tetragonal cadmium tin sulfide CdSn₂S₃ (I4/mmm), I4/mmm configuration; rev-vdW-DF2; volume 23 Å³/atom
BiSb5Te9 (P3m1); PET-OMAD-S+D3(BJ) (machine-learned potential); elastic constant C44 39.03 GPa; Poisson's ratio (Hill average) 0.310
tetragonal intermetallic Mn₄Pd₄Ni (I4/mmm); r²SCAN; net magnetic moment 1.9 μB/atom
cubic intermetallic W₃Pt (Pm3̄n); HSE; computed band gap 0.0 eV
rhombohedral Hg1 In4 P4 S1 (R3m); PET-OMat-S (machine-learned potential); bulk modulus 56 GPa
VNiGa (P63/mmc); GGA-PBEsol; formation energy -0.3 eV/atom
hexagonal Cu1 Se1 Te1 V6 (P6̄); r²SCAN; density of states within about 0.2 eV of the Fermi level 0.871 states/eV per atom
orthorhombic intermetallic Ti₃V₂Cr₃ (Immm); MACE-MPA-0 (machine-learned potential); formation energy 0.0 eV/atom
NiAs-type MgTe, uniaxial [112̄0] strain of -1%; PET-OMAD-S (machine-learned potential); volume 26 Å³/atom; vs observed: unstrained MgTe (P63mc): volume = 32.42 Å³/atom (diffraction)
orthorhombic intermetallic Ti₂Ru₇ (Fmmm), constrained to the Ti₂Al₇ lattice; GGA-PBEsol; computed band gap 0.0 eV
trigonal Ge3 Sn4 (P3̄m1); r²SCAN; volume 25 Å³/atom
orthorhombic lanthanum yttrium iridium selenide LaY₅IrSe₂ (Amm2); r²SCAN; density of states within about 0.2 eV of the Fermi level 0.795 states/eV per atom
monoclinic strontium calcium oxide SrCa₄O₅ (C2/m); GGA-PBEsol (remark: doubtful); mean electron effective mass 0.54 m_e
cubic strontium hafnium tin oxide SrHfSn₂O₆ (F4̄3m); r²SCAN; volume 14 Å³/atom
orthorhombic barium copper indium sulfide BaCu₃InS₄ (Ama2); r²SCAN; formation energy -0.9 eV/atom
MgZrNi4 (F-43m); SevenNet-l3i5 (machine-learned potential); bulk modulus 169 GPa
tetragonal intermetallic Ta₅VPd₂ (P4̄m2); r²SCAN; density 14.44 g/cm³; mean distance to the nearest neighbour 2.626 Å; lattice constant a 5.143 Å; lattice constant c 5.079 Å; mean distance from the Pd site to its 12 nearest neighbours 2.863 Å
monoclinic Br4 C6 O6 Ru2 (C2/m), at 2 GPa; HSE06+D3; volume 18 Å³/atom
monoclinic As2 Ca1 Ge1 O8 (C2/m); r²SCAN; formation energy -1.9 eV/atom
trigonal intermetallic Ni₈AuInSn₂ (P3m1); GGA-PBEsol; volume 13 Å³/atom
monoclinic rhodium rhenium arsenide Rh₃ReAs₄ (Pm), (001) in-plane biaxial strain of -1%; GGA-PBEsol; volume 15 Å³/atom
trigonal manganese sulfide MnS₂ (P3̄m1), (0001) in-plane biaxial strain of +1.2%; MVS; density of states within about 0.2 eV of the Fermi level 0.192 states/eV per atom; mean Fermi velocity 3.824 10⁵ m/s; spin polarisation near the Fermi level 87.79 %; largest spin moment on one atom 3.376 μB; vs observed: unstrained MnS2 (pyrite, Pa-3): ordered moment = 5 μB (for Mn)
tetragonal intermetallic Sc₃PtNi₂ (P4/mmm); OFR2; formation energy -0.7 eV/atom
tetragonal Al5 P1 Sb4 (I4̄), at 4.5 GPa; HSE; computed smallest direct gap 2.055 eV; hole mass (harmonic mean over directions) 0.272 m_e
tetragonal barium silver arsenide BaAg₂As₂ (I4/mmm), at 1 GPa; TM; volume 22 Å³/atom; vs observed: BaAg2As2 (I4/mmm) at ambient pressure: volume = 23.02 Å³/atom (295 K, diffraction)
C54 TiGe₂ (Fddd), (010) in-plane biaxial strain of -0.5%; r²SCAN; volume 16 Å³/atom; vs observed: unstrained TiGe2 (Fddd): volume = 15.97 Å³/atom (diffraction)
orthorhombic barium indium phosphide Ba₂InP₂ (Cmc2₁), (001) in-plane biaxial strain of +0.5%; DFT-LDA (remark: doubtful); density of states within about 0.2 eV of the Fermi level 0.309 states/eV per atom
monoclinic Cu4 Ge1 Se8 Sn1 Zn2 (C2); vdW-DF2; volume 26 Å³/atom
tetragonal yttrium manganese iron germanide YMnFeGe₂ (I4̄m2); r²SCAN; net magnetic moment 1.2 μB/atom
rhombohedral Pb5 S2 Te3 (R3̄m); r²SCAN; computed smallest direct gap 0.954 eV
CrNi3 (P63/mmc); MEAM (force field) (remark: not the ground state); shear modulus (Hill average) 73.79 GPa; Young's modulus (Hill average) 195.6 GPa; elastic constant C11 299.5 GPa; elastic constant C12 150.7 GPa; elastic constant C13 109.5 GPa; elastic constant C33 342.3 GPa
tetragonal C1 Ca6 Cl6 Te1 (P4/mmm); PET-OMat-S (machine-learned potential); lowest optical phonon at the zone centre (negative if imaginary) -148.0 cm⁻¹